Simulation summary

half-Heusler TiPtGe, +0.8% biaxial strain in the (001) plane
functional: GLLB-SC
orientationally averaged effective hole mass (harmonic average): 0.616 mₑ

osbornite (TiN)
functional: DFT (LDA)
formation energy: -2.42 eV atom⁻¹
observed: formation enthalpy = -338 kJ/mol (cubic, 298 K)

Li2SeO4 (Cmcm)
functional: MACE-MPA-0 (machine-learned potential)
remark: without LO-TO splitting
highest phonon wavenumber at q = 0 (without LO–TO splitting): 820 cm^-1

YH2F (P4/mmm), at 3 GPa
functional: DFT-PBE
volume: 18.6 Å³/atom

MoVAl (I4mm)
functional: PET-OMat-S (machine-learned potential)
modulus of rigidity (Hill average): 65.85 GPa
E_Hill: 174.0 GPa
c11: 248.7 GPa
c12: 142.2 GPa
c13: 122.3 GPa
c33: 204.3 GPa

ZnGe2O5 (P-1)
functional: DFT-r2SCAN
orientationally averaged effective hole mass (harmonic average): 2.666 mₑ

Al5InWO12 (P1), +1% biaxial strain in the (001) plane, other dimensions held
functional: DFT-PBEsol
m_e*: 2.81 mₑ

Ga2SeS, sheet
functional: PET-OMAD-S (machine-learned potential)
lowest zone-centre optic mode frequency (negative when imaginary): 55.64 cm^-1

ordered Si0.5Ge0.5 (Cm)
functional: optB88-vdW
modulus of rigidity (Hill average): 55.34 GPa
E_Hill: 131.8 GPa
isotropic Poisson ratio (VRH): 0.191
H_V (empirical estimate): 8.356 GPa
polycrystalline longitudinal elastic wave velocity v_l: 6.193 km/s

Si2GeO6 (C2)
functional: SCAN
calculated minimum direct band gap: 5.383 eV

GeSi2C2Sn (P3m1), -0.8% uniaxial strain along [11-20]
functional: SevenNet-0 (machine-learned potential)
volume: 15.5 Å³/atom

Fe3Zn (Fm-3m), at 5 GPa
functional: DFT-r2SCAN
net magnetization: 1.92 μ_B/atom

CdZnW2O8 (P2), +1.5% biaxial strain in the (100) plane
functional: DFT-PBEsol
maximum first-shell bond length around oxygen: 2.423 angstrom
strain perpendicular to the (100) plane: -1.559 %

RuAl (Pm-3m), on the lattice of RuSi
functional: DFT (LDA)
nearest-neighbor distance averaged over all atoms: 2.511 angstrom
mean distance between the aluminum site and the 8 closest atoms: 2.511 angstrom

Zn7Se2Te5 (R3m), -2.4% biaxial strain in the (0001) plane
functional: DFT-PBE
orientationally averaged effective hole mass (harmonic average): 0.211 mₑ
strain energy: 10.56 meV/atom
mean in-plane stress σ_∥ (positive = tensile): -2.545 GPa

ordered Hf0.5Zr0.5N (P4/mmm), -0.8% biaxial strain in the (001) plane
functional: WC
electronic density of states near the Fermi level (within about 0.2 eV): 0.303 states/eV per atom
Fermi-surface average of v_F: 10.20 10⁵ m/s

NiCuAl (Fmmm)
functional: DFT-PBEsol
volume: 12.6 Å³/atom

YCrO3 (R-3c), -0.5% biaxial strain in the (0001) plane
functional: DFT-PBE
lattice parameter a: 5.443 angstrom
unit cell dimension c: 12.89 angstrom
density ρ: 5.692 g/cc
nearest-neighbor distance averaged over all atoms: 2.019 angstrom
minimum first-shell distance around Y: 2.215 angstrom
maximum first-shell bond length around yttrium: 2.215 angstrom
observed: unstrained YCrO3 (Pnma): density = 5780 kg/m³, or 5.78 g/cm³

NbMo (R-3m)
functional: DFT-PBEsol
volume: 16.7 Å³/atom

α-Ti
functional: DFT-PBEsol
c13: 81.99 GPa
c33: 199.1 GPa
c44: 41.67 GPa
observed: C13 = 69 GPa (hcp alpha, single crystal, ultrasonic), C33 = 180.7 GPa (α, hexagonal close-packed, single crystal, 298 K, adiabatic), C44 = 46.27 GPa (hcp, single crystal, 298 K)

CoCuAl2 (P4/mmm)
functional: WC
calculated band gap: 0.00 eV

α-GaN, at 1.5 GPa
functional: DFT (LDA)
H − H(P63/mmc): -493.6 meV/atom

alpha-GeSe, +0.75% uniaxial strain along [001]
functional: r2SCAN+rVV10
orientationally averaged effective hole mass (harmonic average): 1.035 mₑ
strain energy: 0.002 meV/atom
uniaxial stress (tension positive): 0.140 GPa

Bi2AlFeO6 (R3), -3% uniaxial strain along [0001]
functional: WC
remark: not the ground state
volume: 11.5 Å³/atom